| formula | space group | case | functional | remark | result | experiment |
|---|---|---|---|---|---|---|
| Cd₄PbSe₅ | #82 | - | DFT (r2SCAN) | - | lowest zone-centre optic mode frequency (negative when imaginary) 40.60 cm-1 | - |
| MgK₂GeSe₄ | #121 | +1.2% biaxial strain in the (110) plane | hybrid DFT (HSE06) | - | computed electronic band gap 2.92 eV | - |
| Cd₂LaMg | #225 | - | DFT-PBEsol | - | electron-phonon coupling constant λ 0.324; mean free path of electrons at room temperature 9.336 nm | - |
| BaIn₂Cl₂Br₂ | #12 | - | DFT (LDA) | doubtful: it includes the strain energy of another functional's geometry | formation enthalpy -1.51 eV per atom | - |
| niobium monoxide | #221 | -0.5% uniaxial strain along [111] | DFT-PBEsol | - | electronic density of states near the Fermi level (within about 0.2 eV) 0.373 states/eV per atom; ħω_p (directional average) 5.560 eV; in-plane Drude plasma frequency 5.555 eV; c-axis Drude plasma frequency 5.570 eV; ρ0λ averaged over transport directions 10.14 10⁻¹⁶ Ω m²; (ρλ)_ab 10.12 10⁻¹⁶ Ω m² | - |
| platinum monogermanide | #198 | - | DFT-PBEsol | doubtful | electronic density of states near the Fermi level (within about 0.2 eV) 0.355 states/eV per atom | - |
| Hg₄ZnSe₅ | #119 | - | DFT-PBEsol | - | volume 27.4 Å3/atom | - |
| SrScNiAs2 | I-4m2 | - | DFT (LDA) | doubtful: it includes the strain energy of another functional's geometry | formation enthalpy -0.94 eV per atom | - |
| Sn₂Co₂Sr | #139 | - | DFT (r2SCAN) | - | lowest zone-centre optic mode frequency (negative when imaginary) 89.80 cm-1 | - |
| molybdenum mononitride | #194 | - | hybrid DFT (HSE06) | - | lowest zone-centre optic mode frequency (negative when imaginary) 122.5 cm-1 | - |
| AlInSb₂ | #160 | - | DFT (r2SCAN) | - | formation enthalpy -0.24 eV per atom | - |
| titanium(IV) sulfide | #29 | - | hybrid DFT (HSE06) | - | computed smallest valence-to-conduction band gap at the same k-point 1.255 eV | - |
| HgGeS | #156 | - | DFT (LDA) | doubtful: it relaxed to a cell whose proportions differ from the given one's by over 8% | formation enthalpy -0.15 eV per atom | - |
| GaAuYCd | #216 | - | PET-OMat-S (machine-learned potential) | - | formation enthalpy -0.53 eV per atom | - |
| GeSb₂S₄ | #166 | - | DFT (LDA) | - | volume 21.6 Å3/atom | - |
| Mg₂HgS₂Te | #156 | - | PET-MAD-S 1.6 (machine-learned potential) | - | formation enthalpy -1.03 eV per atom | - |
| Pd₂Re | #63 | - | CHGNet 0.3.0 (machine-learned potential) | without LO-TO splitting | top zone-centre optical mode 198 cm-1 | - |
| SnCdPAs | #24 | +2% biaxial strain in the (100) plane | DFT (r2SCAN) | without LO-TO splitting | top zone-centre optical mode 315 cm-1 | - |
| In₃Sc | #225 | - | DFT-PBEsol | - | volume 23.7 Å3/atom | In3Sc (Pm-3m): volume = 22.18 Å³/atom (diffraction) |
| LiCdIrH6 | F-43m | - | revTPSS | - | conduction-band effective mass 0.59 m_e | - |
| CdCu₂GeSe₃Te | #8 | - | HSEsol | - | computed electronic band gap 0.82 eV | - |
| Al₅As₃Se₃ | #25 | - | DFT (LDA) | - | computed smallest valence-to-conduction band gap at the same k-point 1.071 eV | - |
| Ga₂In₂AsSb₃ | #25 | -2% biaxial strain in the (100) plane | DFT (r2SCAN) | - | lattice parameter a 4.463 Å; cell length b 4.328 Å; unit-cell parameter c 12.26 Å; volumetric mass density 5.678 g cm⁻³; nearest-neighbor distance averaged over all atoms 2.634 Å; minimum first-shell distance around Ga 2.552 Å | - |
| wurtzite SiGe | #186 | - | AM05 | without LO-TO splitting | top zone-centre optical mode 410 cm-1 | Si0.5Ge0.5 (diamond-type random alloy, Fd-3m): highest zone-centre phonon = 490 cm⁻¹ (film, 300 K, Raman scattering) |
| 1T-PdSe2 | P-3m1 | - | rev-vdW-DF2 | - | electronic density of states near the Fermi level (within about 0.4 eV) 0.400 states/eV per atom | - |
| AgNa₃Cs₂F₆ | #5 | - | DFT-PBEsol | - | volume 17.6 Å3/atom | - |
| BaTeWO6 | P3 | - | DFT (LDA) | doubtful | orientationally averaged effective hole mass (harmonic average) 2.974 m_e | - |
| Al₅PAs₄ | #119 | - | DFT (r2SCAN) | - | formation enthalpy -0.65 eV per atom | - |
| Ni2Au | I4/mmm | - | EAM (force field) | - | lowest zone-centre optic mode frequency (negative when imaginary) 127.0 cm-1 | - |
| Cu3Au-type Ni₃Pt | - | +2% biaxial strain in the (110) plane | WC | - | electronic density of states near the Fermi level (within about 0.2 eV) 1.673 states/eV per atom; Fermi velocity averaged over the Fermi surface 2.452 10⁵ m/s; degree of spin polarisation around EF -64.47 %; maximum site-projected spin moment 0.719 Bohr magnetons | - |
| SnAlSc | #63 | - | WC | - | electronic density of states near the Fermi level (within about 0.2 eV) 0.424 states/eV per atom | - |
| NaRbTe | #129 | - | SevenNet-0 (machine-learned potential) | doubtful: it relaxed to a cell whose proportions differ from the given one's by over 8% | bulk modulus B0 14 GPa | - |